According to HSE06, InAgZn (P-6m2) has a calculated bandgap energy of 0.00 eV.

According to evGW@r2SCAN, GaAlN2 (P2/m) has a calculated bandgap energy of 3.55 eV.

According to B1WC, BaTiO3 (R-3) has a calculated bandgap energy of 5.11 eV. As measured, BaTiO3 (tetragonal, P4mm) has a band gap of 3.3 eV.

At the HSE06 level, CsMg4P2As (P4/mmm) shows a calculated bandgap energy of 1.89 eV.

At the PBE0 level, Rb2SrMgBi2 (P-4m2) shows a calculated bandgap energy of 1.58 eV.

At the PBEsol+DMFT level, BaVN3 (Cmcm) (at 8 GPa) shows a calculated bandgap energy of 0.00 eV.

According to HSE06, Ta2VSiC4 (P3m1) has a calculated bandgap energy of 0.00 eV.

At the DD-r2SCANH level, Al3PAs2 (P3m1) (+0.8% biaxial strain in the (0001) plane) shows a calculated bandgap energy of 2.30 eV.

According to HSE06+D3(BJ), InSb3SSe5 (Cm) has a calculated bandgap energy of 0.93 eV.

At the rSCAN level, VNi6Bi (P4/mmm) (-3% biaxial strain in the (001) plane, other dimensions held) shows a calculated bandgap energy of 0.00 eV.

At the HSE06 level, MnRhCoSi (F-43m) shows a calculated bandgap energy of 0.00 eV.

At the GW (G0W0 from r2SCAN) level, Cd6ZnS7 (R3m) shows a calculated bandgap energy of 2.19 eV.

At the r2SCAN0 level, SrNbNO2 (I4cm) (+1% uniaxial strain along [110]) shows a calculated bandgap energy of 3.71 eV. When unstrained SrNbNO2 (perovskite, I4/mcm) is measured, the band gap is 1.8 eV (powder, UV-vis diffuse reflectance spectroscopy).

According to HSE06+D3, PNO2F6 (C2/m) has a calculated bandgap energy of 5.73 eV.

According to PBEsol+SOC, ZrCr2Mn (F-43m) has a calculated bandgap energy of 0.00 eV.

According to TPSS, Pt2CuGa (P4/mmm) (on the lattice of Pt2CuAl) has a calculated bandgap energy of 0.00 eV.

At the HSE06 level, VNi2Ga3 (P4/mmm) shows a calculated bandgap energy of 0.00 eV.

According to HSE06, Pb2MgSnTe4 (P4mm) (on the lattice of Pb2CdSnTe4) has a calculated bandgap energy of 0.52 eV.

According to HSE06, LaRuIrGa2 (I-4m2) has a calculated bandgap energy of 0.00 eV.

According to rev-vdW-DF2, Ru4RhPt (P-6m2) has a calculated bandgap energy of 0.00 eV.

At the RS-DDH level, GaS (Pnnm) (+1% uniaxial strain along [100]) shows a calculated bandgap energy of 2.73 eV. Measurements on unstrained GaS (β) find a band gap of 2.5 eV (indirect).

At the HSE06 level, Tl2CdGeS4 (I-42m) shows a calculated bandgap energy of 1.64 eV.

According to HSE06, Pt4S3O (I-42m) has a calculated bandgap energy of 1.39 eV.

According to HSE06, GaTaO4 (F-43m) has a calculated bandgap energy of 6.37 eV. When GaTaO4 (P2/c) is measured, the band gap is 4.61 eV (powder, diffuse reflectance).